{"compound": "RuWTiC", "space_group": "#187", "method": "r2SCAN meta-GGA", "average volume per atom [A^3/atom]": 12.6}
{"compound": "MoTa₂Hf", "space_group": "#123", "method": "DFT (PBEsol)", "E_f [eV per atom]": -0.03}
{"compound": "LiSr2AgO4", "space_group": "P4/mmm", "system": "+1.5% uniaxial strain along [001]", "method": "MACE-MPA-0+D3(BJ) (machine-learned potential)", "remark": "without LO-TO splitting", "highest Γ-point phonon frequency [cm-1]": 551}
{"compound": "AsS₂", "space_group": "#12", "system": "using the SbS₂ cell parameters", "method": "DFT-LDA", "frequency of the lowest Γ-point optical mode (negative values denote imaginary frequencies) [cm-1]": -101.3}
{"compound": "CoSr₂O₂Cl₂", "space_group": "#139", "method": "BLYP", "frequency of the lowest Γ-point optical mode (negative values denote imaginary frequencies) [cm-1]": 33.21}
{"compound": "Sn₄Ca₂SeS₅", "space_group": "#65", "method": "HSE06 hybrid DFT", "remark": "doubtful: the cell and its end members may not have kept one structure", "mixing enthalpy with respect to I4/mmm CaSn₂S₃ and I4/mmm CaSn₂Se₃ [meV atom⁻¹]": 13.34}
{"compound": "stannite HgCu₂GeS₄", "space_group": "#121", "system": "uniaxial ε_[110] = -2.25%, ε⊥ = 0", "method": "r2SCAN meta-GGA", "remark": "without LO-TO splitting", "highest Γ-point phonon frequency [cm-1]": 386}
{"compound": "PbInSb₂", "space_group": "#166", "method": "DFT (PBEsol)", "average volume per atom [A^3/atom]": 29.0}
{"compound": "Au₄Y", "space_group": "#139", "method": "optB86b-vdW", "remark": "doubtful: it includes the strain energy of another functional's geometry", "E_f [eV per atom]": -0.54}
{"compound": "VLuBa₂O₆", "space_group": "#225", "method": "DSH", "calculated bandgap energy [eV]": 3.65}
{"compound": "Pt₂Ti₂GeSi", "space_group": "#115", "system": "+2.4% biaxial strain in (001), no Poisson relaxation", "method": "Hartree-Fock", "calculated bandgap energy [eV]": 5.66}
{"compound": "2H-tungsten(IV) selenide", "system": "+1.5% (0001) biaxial strain", "method": "vdW-DF-cx", "calculated bandgap energy [eV]": 0.91, "experiment": "unstrained WSe2 (2H, P63/mmc): band gap 1.2 eV (bulk, indirect)"}
{"compound": "Al₂ZnTa", "space_group": "#119", "system": "using the WZnAl₂ cell parameters", "method": "WC", "electronic density of states near the Fermi level (within about 0.2 eV) [states/eV per atom]": 0.351, "⟨vF⟩ [10⁵ m/s]": 5.330}
{"compound": "potassium diiodoaurate(I)", "space_group": "#12", "system": "using the TlAuI₂ cell parameters", "method": "r2SCAN meta-GGA", "remark": "without LO-TO splitting", "highest Γ-point phonon frequency [cm-1]": 205}
{"compound": "Ti₃Se₄Te₂", "space_group": "#156", "method": "r2SCAN+D3(BJ)", "electronic density of states near the Fermi level (within about 0.2 eV) [states/eV per atom]": 0.327}
{"compound": "Al₄SeS₅", "space_group": "#8", "method": "HSE06+D3(BJ)", "calculated bandgap energy [eV]": 2.01}
{"compound": "HfSSe", "space_group": "#164", "method": "vdW-DF3-opt2", "average volume per atom [A^3/atom]": 23.4}
{"compound": "Al₆Ga₂Ru", "space_group": "#189", "method": "HSE06 hybrid DFT", "frequency of the lowest Γ-point optical mode (negative values denote imaginary frequencies) [cm-1]": 94.76}
{"compound": "GaCu₂PSe₄", "space_group": "#121", "system": "using the Cu₂GaAsSe₄ cell parameters", "method": "r2SCAN+rVV10", "electronic density of states near the Fermi level (within about 0.2 eV) [states/eV per atom]": 0.193}
{"compound": "PdSrH₂", "space_group": "#166", "method": "vdW-DF-cx", "C13 [GPa]": 30.25, "C33 [GPa]": 52.64, "C44 [GPa]": 9.46, "νH": 0.354, "polycrystalline longitudinal sound velocity [km s⁻¹]": 3.474, "transverse sound velocity vt of the polycrystalline aggregate [km s⁻¹]": 1.649}
{"compound": "FeZrCa₂O₆", "space_group": "#225", "method": "r2SCAN meta-GGA", "magnetic moment per atom [μ_B/atom]": 0.40}
{"compound": "AlVO4", "space_group": "Cmcm", "method": "PBEsol+DMFT", "largest long-lived d-shell local moment in the paramagnetic state [μB]": 0.064, "highest instantaneous on-site magnetic moment of the d electrons [μB]": 1.472}
{"compound": "IrRuPt2O8", "space_group": "Immm", "method": "HSEsol", "remark": "doubtful", "average volume per atom [A^3/atom]": 10.4}
{"compound": "La2PSb", "space_group": "P4/mmm", "system": "on the lattice of La2AsSb", "method": "DFT (PBEsol)", "electronic density of states near the Fermi level (within about 0.2 eV) [states/eV per atom]": 0.110}
{"compound": "ScSbTe", "space_group": "P4/nmm", "system": "on the lattice of ScSbSe", "method": "HSE06 hybrid DFT", "calculated bandgap energy [eV]": 0.00}
{"compound": "antifluorite lithia", "system": "uniaxial strain ε = +4.5% along [111]", "method": "DFT-LDA", "directional harmonic mean hole mass ⟨1/mh*⟩⁻¹ [m₀]": 1.384, "E(ε) − E(0) [meV atom⁻¹]": 6.935, "longitudinal stress in uniaxial tension (+) or compression (−) [GPa]": 6.196}
{"compound": "zinc-blende cadmium(II) selenide", "space_group": "#216", "system": "uniaxial strain ε = +1% along [110]", "method": "r2SCAN meta-GGA", "average volume per atom [A^3/atom]": 29.0, "experiment": "unstrained CdSe (P63mc): volume 28.05 Å³/atom (diffraction)"}
{"compound": "Ta2MoIr", "space_group": "Fm-3m", "system": "on the lattice of Ta2NbIr", "method": "rVV10", "calculated bandgap energy [eV]": 0.00}
{"compound": "GaPdCaSr", "space_group": "#38", "method": "DFT (PBEsol)", "frequency of the lowest Γ-point optical mode (negative values denote imaginary frequencies) [cm-1]": 80.89, "λep": 0.327, "electronic mean free path at T = 300 K [nm]": 7.720}
{"compound": "CaSrCs₂H₆", "space_group": "#225", "method": "PET-MAD-S 1.6 (machine-learned potential)", "bulk modulus B0 [GPa]": 21}
{"compound": "Si₆GeSn₅", "space_group": "#156", "method": "PET-MAD-S 1.6 (machine-learned potential)", "remark": "without LO-TO splitting", "highest Γ-point phonon frequency [cm-1]": 462}
{"compound": "AlY₂N₃", "space_group": "#71", "system": "+1.6% (010) biaxial strain", "method": "r2SCAN meta-GGA", "unit-cell parameter a [Å]": 3.303, "unit-cell edge length b [Å]": 4.759, "unit cell dimension c [Å]": 9.925, "density [g/cc]": 5.253, "mean NN distance [Å]": 2.266, "minimum first-shell distance around N [Å]": 2.210}